Simulation summary

Compound & Space group & Case & Functional & Remark & Magnetic moment [μB/atom] & experimental value \\
\hline
Pd2Co3Pt2Ni & I-4m2 & +1.5% biaxial strain in the (100) plane, other dimensions held & DFT-PBEsol & - & 1.0 & - \\
Tl2RuCl2Br4 & C2/m & -2.25% biaxial strain in the (010) plane, other dimensions held & DFT-HSE06 & - & 0.2 & - \\
EuAgAl3 & I4mm & - & DFT-PBEsol & - & 1.4 & - \\
HgFeRh4Al2 & P4/mmm & - & DFT (LDA) & - & 0.5 & - \\
IrCo₃Ag₃Cu & P-4m2, #115 & - & DFT-PBEsol & - & 0.8 & - \\
CoGa2S4 & P-3m1 & - & r2SCAN+rVV10 & - & 0.1 & - \\
L10 CoPt & P4/mmm & -0.5% uniaxial strain along [001] & DFT-r2SCAN & - & 1.2 & unstrained CoPt (P4/mmm): net moment = 1.2 μB/atom \\
MnAl2Ge & Cmcm & spins alternating (100) planes & DFT-r2SCAN & - & 0.0 & - \\
RaCrF₆ & R-3m, #166 & keeping the RaMoF₆ lattice & DFT-HSE06 & - & 0.2 & - \\
Ca₂RhAlO₆ & C2/m, #12 & - & vdW-DF2 & - & 0.1 & - \\
PuGa2 & P6/mmm & - & DFT-PBEsol & - & 1.8 & - \\
FePt₂Ag & P4/mmm, #123 & - & DFT-PBEsol & - & 0.9 & - \\
Ba₂PdNiSb₂ & P-6m2, #187 & +2.4% (0001) biaxial strain, out-of-plane dimension fixed & DFT-HSE06 & doubtful: the run may have ended in a false, metastable or unconverged electronic or spin state & 0.1 & - \\
MnCu₄In₃ & P3m1, #156 & - & DFT-PBEsol & - & 0.5 & - \\
Cu2MoCl6 & R-3 & -1.5% biaxial strain in the (0001) plane & rev-vdW-DF2 & - & 0.2 & - \\
B2 CoFe & - & [001] axis strained uniaxially by +0.8% & WC & - & 2.2 & unstrained CoFe (Pm-3m): saturation moment per atom = 2.5 μB (0 K) \\